Ca2Pd3Cu (R-3m); r2SCAN; phonon-limited basal-plane resistivity at 300 K 10.99 μΩ-cm; e-ph resistivity at 300 K (I ∥ c) 8.579 μΩ-cm; electron-phonon coupling constant λ 0.153; mean free path l_e of conduction electrons at 300 K 17.57 nm
MnFeZn4 (P4/mmm); PET-OMat-S (machine-learned potential); G_VRH 38.30 GPa; isotropic Young's modulus in the Voigt–Reuss–Hill (VRH) scheme 101.1 GPa; elastic stiffness constant C11 164.8 GPa; elastic stiffness constant C12 32.40 GPa; elastic stiffness constant C13 84.60 GPa; elastic stiffness constant C33 110.2 GPa
Al2PBi (I-42d), +3% uniaxial strain along [001], other dimensions held; HSE06; theoretical smallest direct gap 1.667 eV
wurtzite CdS (P63mc); HISS+SOC; theoretical smallest direct gap 2.676 eV; vs experimental value: band gap = 2.4 eV (295 K)
W6MoRh (Cmmm); PBEsol; density of states within about 0.2 eV of the Fermi energy 0.901 states/eV per atom; G_VRH 123.7 GPa; isotropic Young's modulus in the Voigt–Reuss–Hill (VRH) scheme 327.4 GPa; ν_H 0.324; polycrystalline longitudinal sound velocity 5.205 km s⁻¹; isotropic aggregate V_S 2.655 km s⁻¹
Sr2ZnPbS4 (P2/m); mBEEF; mean atomic volume 25.9 A^3/atom
TiIr6Rh (Fm-3m); HSE06; theoretical bandgap 0.00 eV
wurtzite ZnS (P63mc), +4.5% shear strain between [0001] and [11-20]; HSE06; theoretical bandgap 3.38 eV; vs experimental value: unstrained ZnS (2H, P63mc): band gap = 3.91 eV (2 K, gap at Gamma)
Ba3SeO6 (R-3); r2SCAN+rVV10; mean atomic volume 15.6 A^3/atom
Na2YAgIBr5 (P1); PBEsol; crystal density 3.996 g/cm^3; unit-cell parameter a 7.296 Å
Mg6ZnO7 (R-3m), at 4 GPa; r2SCAN; relative volume change -2.180 %
NaScTe2 (P-3m1); r2SCAN; E_f -1.42 eV atom⁻¹
Hf3S4Te2 (C2/m), +2% biaxial strain in the (100) plane, other dimensions held; r2SCAN+D3(BJ); density of states within about 0.2 eV of the Fermi energy 0.056 states/eV per atom; E_strained − E_unstrained 5.158 meV/atom; direction-averaged in-plane stress σ_ip (positive for tension) 1.547 GPa
B1 CdO; v2-sregTM; theoretical bandgap 0.00 eV; vs experimental value: optical gap = 2.2 eV
KZnSO4F (C2/c); evGW@r2SCAN; theoretical bandgap 8.24 eV
Cu5As (Cmmm); PBEsol; E_f 0.01 eV atom⁻¹
HfSiO4 (I41/amd); DSH; theoretical smallest direct gap 9.115 eV
CdPbSn2Te4 (P2/m); PET-OMAD-S (machine-learned potential); mean atomic volume 30.6 A^3/atom
MgCd2SSe2 (Immm); PBEsol (remark: doubtful: the gap is so narrow that the bands may be crossed or inverted); theoretical bandgap 0.13 eV
L12 TiPd3, -1.5% uniaxial strain along [111]; LAK (remark: doubtful: the average over energy may be far from the value at the Fermi level itself, and can even change the other way); density of states within about 0.2 eV of the Fermi energy 0.611 states/eV per atom; mean carrier speed at the Fermi energy 2.117 10⁵ m/s
Hf3NbNi2 (Fmm2); PBEsol; mean atomic volume 16.7 A^3/atom
Ca2MgO3 (P-3m1); LDA; E_f -3.25 eV atom⁻¹
Ba2Zn2BiSbF2 (P4mm); MS0; theoretical bandgap 0.00 eV
Cs2CoF6 (Fm-3m); WC; density of states within about 0.4 eV of the Fermi energy 0.484 states/eV per atom; degree of spin polarisation around E_F -92.55 %; largest on-site spin moment 0.812 Bohr magnetons
CaFeCoP2 (I-4m2), on the lattice of BaFeCoP2; rMS-RPBEl; density of states within about 0.2 eV of the Fermi energy 0.418 states/eV per atom
TaMoCo4 (F-43m); PBEsol; mean atomic volume 11.9 A^3/atom
HfGe (Cmcm); HSE12s; theoretical bandgap 0.00 eV; vs experimental value: HfGe (Pnma): band gap = 0 eV (metallic, no gap)
CdZn3S2Se2 (Amm2); evGW0@PBEsol; theoretical bandgap 2.24 eV
Rb2AuBr (Cmcm); PBEsol (remark: doubtful: the gap is so narrow that the bands may be inverted); orientationally averaged effective hole mass (harmonic average) 0.777 m0
Sc2C (P-3m1), +0.5% biaxial strain in the (0001) plane; HSE06; lowest Γ-point phonon frequency excluding acoustic modes (imaginary reported as negative) 202.4 cm-1
CsZn4P3 (P4/mmm), +1.2% uniaxial strain along [001]; r2SCAN; mean atomic volume 21.6 A^3/atom; vs experimental value: unstrained CsZn4P3 (P4/mmm): volume = 21.56 Å³/atom (200 K, diffraction)
RbSnH2 (C2); HSE06; theoretical smallest direct gap 2.494 eV